{"formula": "indium gallium aluminum antimonide InGaAl2Sb4", "sg": "Amm2", "xc": "hybrid DFT (HSE06)", "computed energy band gap [eV]": 0.79}
{"formula": "B3N2P", "sg": "I-4m2", "case": "at 3 GPa", "xc": "DFT (PBEsol)", "computed energy band gap [eV]": 1.08}
{"formula": "intermetallic Rh10SnPb", "sg": "C2/m", "case": "+2% strain along [100], no Poisson relaxation", "xc": "DFT (PBEsol)", "computed energy band gap [eV]": 0.00}
{"formula": "Ca2Mg3Cu", "sg": "R-3m", "xc": "DFT (LDA)", "computed energy band gap [eV]": 0.00}
{"formula": "AcHgO6I", "sg": "P312", "case": "under biaxial strain of +1.5% in the (0001) plane", "xc": "DD-PBE0+SOC", "computed energy band gap [eV]": 3.73}
{"formula": "intermetallic Zr5Mo", "sg": "C2/m", "case": "under biaxial strain of +2.4% in the (001) plane", "xc": "WC", "computed energy band gap [eV]": 0.00}
{"formula": "thallium lead sulfide Tl2Pb2S3", "sg": "C2/m", "case": "biaxially strained by +2% in the (001) plane, cell otherwise fixed", "xc": "hybrid DFT (HSE06)", "computed energy band gap [eV]": 0.90}
{"formula": "intermetallic Li2HfZnIn2", "sg": "I4mm", "xc": "HISS", "computed energy band gap [eV]": 0.00}
{"formula": "CaInN", "sg": "P4/nmm", "xc": "optB86b-vdW", "computed energy band gap [eV]": 0.00}
{"formula": "L12 TiIr3", "case": "under biaxial strain of +2% in the (111) plane", "xc": "hybrid DFT (HSE06)", "computed energy band gap [eV]": 0.00}
{"formula": "RbTlS", "sg": "P3m1", "xc": "hybrid DFT (HSE06)", "computed energy band gap [eV]": 2.17}
{"formula": "Te", "sg": "P3121", "case": "[0001]–[1-100] shear strain: +3%", "observed": "unstrained Te (P3121): band gap 0.33 eV (0 K)", "xc": "optB88-vdW", "remark": "doubtful: the gap is so narrow that the bands may be crossed or inverted", "computed energy band gap [eV]": 0.06}
{"formula": "intermetallic BaZn2Bi2", "sg": "Fmmm", "xc": "OFR2", "computed energy band gap [eV]": 0.00}
{"formula": "tetragonal perovskite KNbO3", "case": "+1% uniaxial strain parallel to [001]", "xc": "hybrid DFT (HSE06)", "computed energy band gap [eV]": 2.97}
{"formula": "NaBaAgSnTe4", "sg": "I-4", "xc": "SCAN", "computed energy band gap [eV]": 0.84}
{"formula": "GeSi2", "sg": "P-3m1", "case": "+1% biaxial strain in the (0001) plane, other dimensions held", "xc": "hybrid DFT (HSE06)", "computed energy band gap [eV]": 1.09}
{"formula": "sodium fluoride NaF", "sg": "I4/mmm", "observed": "NaF (phase not stated): band gap 11.5 eV (approximate, exciton absorption not clearly separated, optical absorption)", "xc": "hybrid DFT (HSE06)", "computed energy band gap [eV]": 7.37}
{"formula": "In2Al2PSb3", "sg": "P3m1", "xc": "hybrid DFT (HSE06)", "computed energy band gap [eV]": 0.27}
{"formula": "CdInAlSe3Te", "sg": "P1", "case": "+1.2% uniaxial strain parallel to [100]", "xc": "hybrid DFT (HSE06)", "computed energy band gap [eV]": 2.14}
{"formula": "SiS2", "sg": "P3221", "case": "at 3 GPa", "xc": "r2SCAN+D3(BJ)-ATM", "computed energy band gap [eV]": 2.56}
{"formula": "intermetallic Hg4RhNi", "sg": "I4/mmm", "xc": "HISS", "computed energy band gap [eV]": 0.00}
{"formula": "2H-CrS2", "sg": "P63/mmc", "xc": "r2SCANh", "computed energy band gap [eV]": 1.31}
{"formula": "wurtzite BAs", "sg": "P63mc", "observed": "BAs (cubic (zinc blende), F-43m): band gap 1.82 eV (single crystal, 300 K, UV-visible absorption)", "xc": "DSH", "computed energy band gap [eV]": 1.84}
{"formula": "intermetallic Y2PtNi", "sg": "P4/mmm", "xc": "r2SCAN+rVV10", "computed energy band gap [eV]": 0.00}
{"formula": "cesium magnesium cadmium phosphide CsMg2Cd2P3", "sg": "P4mm", "case": "cell parameters taken from CsMg2Cd2As3", "xc": "BLYP", "computed energy band gap [eV]": 0.95}
{"formula": "LaNiGa", "sg": "P-6m2", "xc": "hybrid DFT (HSE06)", "computed energy band gap [eV]": 0.00}
{"formula": "strontium phosphide SrP", "sg": "Immm", "case": "cell parameters taken from SrAs", "xc": "optB88-vdW", "remark": "doubtful: the gap is so narrow that the bands may be crossed or inverted", "computed energy band gap [eV]": 0.09}
{"formula": "BaCO3", "sg": "R3m", "case": "+0.5% biaxial strain in the (0001) plane", "xc": "DFT (PBEsol)", "computed energy band gap [eV]": 4.54}
{"formula": "gallium vanadium oxide GaVO4", "sg": "I-4", "xc": "DFT (PBEsol)", "computed energy band gap [eV]": 3.45}
{"formula": "ScBiSbInO6", "sg": "R3", "xc": "hybrid DFT (HSE06)", "computed energy band gap [eV]": 3.91}
{"formula": "NaHTe", "sg": "C2", "xc": "hybrid DFT (HSE06)", "computed energy band gap [eV]": 3.28}
{"formula": "Ga2Al3P4As", "sg": "Imm2", "case": "at 4 GPa", "xc": "GW (G0W0 from r2SCAN)", "computed energy band gap [eV]": 2.16}